Computed values

WO3 (space group Pm-3m)
functional: PET-MAD-S 1.6 (machine-learned potential)
volume: 13.7 Å³/atom
measured: WO3 (P21/c): volume 13.22 Å³/atom (diffraction)

WCr7N8 (space group P3m1)
functional: DFT (PBEsol)
volume: 8.2 Å³/atom

ScAuGe (space group P63mc)
functional: MACE-MPA-0 (machine-learned potential)
volume: 18.9 Å³/atom
measured: volume 18.34 Å³/atom (diffraction)

CeAu4Si2 (space group Cmmm), biaxial ε∥ = +3%, (100) plane
functional: DFT (PBE)
volume: 19.6 Å³/atom

BaHfZn2 (space group P4/mmm), uniaxial strain ∥ [110]: +2%
functional: SevenNet-l3i5 (machine-learned potential)
remark: doubtful: it relaxed to a cell whose proportions differ from the given one's by over 8%
volume: 25.0 Å³/atom

Ti2MoAl (space group Fm-3m)
functional: DFT (PBEsol)
volume: 15.5 Å³/atom

α-SnO, biaxial ε∥ = +1.5%, (001) plane
functional: DFT-LDA
volume: 17.0 Å³/atom
measured: unstrained SnO (P4/nmm): volume 17.48 Å³/atom (diffraction)

Ti2SiGe (space group Immm)
functional: AM05
volume: 14.8 Å³/atom

SnPbSTe (space group R3m)
functional: rev-vdW-DF2
volume: 29.1 Å³/atom

Ti3Co5B2 (space group P4/mbm)
functional: DFT (PBE)
volume: 10.8 Å³/atom
measured: volume 10.95 Å³/atom (diffraction)

In4PAs2Sb (space group Cm)
functional: DFT (PBEsol)
volume: 29.0 Å³/atom

Sn2PbSiGe4 (space group Pm)
functional: DFT-LDA
volume: 26.5 Å³/atom